Crystal & Space group & Theory & Volume [Å³ per atom] & experiment \\
\hline
C54 TiSi₂ & - & rVV10 & 14.3 & volume 14.14 Å³/atom (diffraction) \\
smithsonite (ZnCO₃) & - & revTPSS & 9.5 & volume 9.39 Å³/atom (diffraction) \\
HgSO₄ & Pmn2₁, no. 31 & DFT (PBE) & 14.0 & volume 12.65 Å³/atom (diffraction) \\
demicheleite-(Br) (BiSBr) & Pnma & OFR2 & 27.3 & volume 26.00 Å³/atom (diffraction) \\
Cs₂CuNbSe₄ (cesium copper niobium selenide) & Fddd, no. 70 & LAK & 35.1 & volume 33.39 Å³/atom (293 K, diffraction) \\
PbFeO(BO₃) & Pnma, no. 62 & DFT (r2SCAN) & 12.6 & volume 12.39 Å³/atom (293 K, diffraction) \\
BaHgS₂ (barium mercury sulfide) & Pmc2₁, no. 26 & DFT (PBEsol) & 27.1 & volume 27.86 Å³/atom (296 K, diffraction) \\
Sc₅Si₃ (scandium silicide) & P6₃/mcm, no. 193 & DFT (r2SCAN) & 19.6 & - \\
YbCl2 & Pbca & revPBE & 27.4 & volume 25.61 Å³/atom (diffraction) \\
hexagonal Ni₂P & - & DFT (LDA) & 10.5 & volume 11.17 Å³/atom (diffraction) \\
orthorhombic LiBH₄ & - & hybrid DFT (HSE06) & 8.7 & - \\
orthorhombic PtSi & Pnma & PET-MAD (a learned potential that was trained on r2SCAN), at its own relaxed structure and not DFT's & 15.2 & volume 14.95 Å³/atom (diffraction) \\
pyrite FeS₂ & - & MS2 & 13.3 & volume 13.25 Å³/atom (diffraction) \\
ordered Ba₀.₆Sr₀.₄TiO₃ & C2/m, no. 12 & revPBE & 12.9 & - \\
FeB-type LaSi & Pnma, no. 62 & PBE0 & 25.6 & volume 25.16 Å³/atom (diffraction) \\
BaAl4Se7 & Pc & r2SCAN+D3 & 26.1 & volume 25.32 Å³/atom (93 K, diffraction) \\
tetragonal CsO₂ & - & HSEsol & 22.8 & volume 24.55 Å³/atom (diffraction) \\
Rb₃Ta₂AsS₁₁ & Cc, no. 9 & rVV10 & 26.2 & volume 25.67 Å³/atom (100 K, diffraction) \\
cubic RbBH4 & F-43m & r2SCAN, at 300 K with vibrations & 15.1 & - \\
Na2Te & Fm-3m & DFT (r2SCAN) & 32.3 & volume 32.42 Å³/atom (diffraction) \\
orthorhombic perovskite SmFeO₃ & - & PBE0 & 11.6 & volume 11.63 Å³/atom (diffraction) \\
CaC2-type LuC₂ & - & HSEsol & 12.5 & - \\
Sb5O7I & P21/c & r2SCAN+rVV10 & 19.0 & volume 19.20 Å³/atom (diffraction) \\
tetragonal Mn2Sb & P4/nmm & AM05 & 14.9 & volume 18.17 Å³/atom (diffraction) \\